Simulation summary

We ran LDA on a (001)-oriented surface of monoclinic NiAl5 (No. 10) (19.4 Å film) (remark: doubtful: the cells may differ in a second way, such as a distortion that only some of them made, so their differences needn't come from the stated change) and found that its E_vac − E_F is 4.25 eV.
We ran r2SCAN on cubic K6MnCl8 (No. 225) (remark: doubtful) and found that its hole effective mass (harmonic mean over directions) is 7.098 m_e.
When a neutral missing Si atom (V_Si) in rhombohedral Ge3Si3N8 (No. 146) (28-atom cell, from the pure elements) is calculated with PBE (remark: doubtful: it includes the strain energy of another functional's geometry), the defect formation enthalpy ΔH_f is 9.70 eV.
We ran PBE on rhombohedral CdZn4S4Te (No. 160) and found that its incompressibility is 58 GPa.
We ran PBEsol on triclinic HfZr2SnO8 (No. 2) and found that its hole effective mass (harmonic mean over directions) is 1.832 m_e and its alloy formation enthalpy from the C2/m parent compounds HfZr3O8 and HfSn3O8 is 13.45 meV per atom.
We ran PBE on a (100)-oriented surface of MnP-type platinum monogermanide (No. 62) (8.6 Å film) (remark: doubtful) and found that its density of electronic states g(E) within roughly 0.2 eV on either side of the Fermi level is 0.416 states/eV per atom.
When a (010)-oriented surface of monoclinic titanium aluminide (No. 12) (4.4 Å film) is calculated with PBEsol, the E_vac − E_F is 3.62 eV.
When orthorhombic NbWCN (No. 25) is calculated with PBE, the density of electronic states g(E) within roughly 0.4 eV on either side of the Fermi level is 0.127 states/eV per atom.
When PdNiGe (P4/nmm) is calculated with PBEsol, the volume per atom is 13.3 Å³/atom.
We ran r2SCAN on SrGe2 (P-3m1) and found that its theoretical HOMO-LUMO energy gap ΔE_HL is 0.173 eV.
We ran GFN1-xTB (tight binding) on rock salt silver bromide (No. 225) and found that its volume per atom is 25.1 Å³/atom. Experimentally, it has a volume of 24.07 Å³/atom (diffraction).
When a (100)-oriented surface of tetragonal Co2HfSi2 (No. 139) (7.4 Å film) is calculated with PBEsol, the E_vac − E_F is 4.66 eV.
We ran PBEsol on a (010)-oriented surface of monoclinic PbZnO2 (No. 11) (5.5 Å film) and found that its electron affinity (EA) is 2.71 eV.
We ran PBEsol on the (100) surface of WMoN2 (Imm2) (5.7 Å film) and found that its nearest-neighbor distance averaged over all atoms is 2.077 Å, its vertical distance between the film's topmost and bottommost nuclei is 4.112 Å and its minimum distance between any two atoms is 2.041 Å.
We ran HSE06@PBE on a (010)-oriented surface of monoclinic InGa2Al3As6 (No. 8) (6.1 Å film) and found that its theoretical energy band gap is 0.84 eV.
When N substituting for C (next to 3 Ti and 3 V) in Ti3VAl2C2 (P3m1) (25% N) is calculated with SCAN, the density of electronic states g(E) within roughly 0.4 eV on either side of the Fermi level is 0.438 states/eV per atom.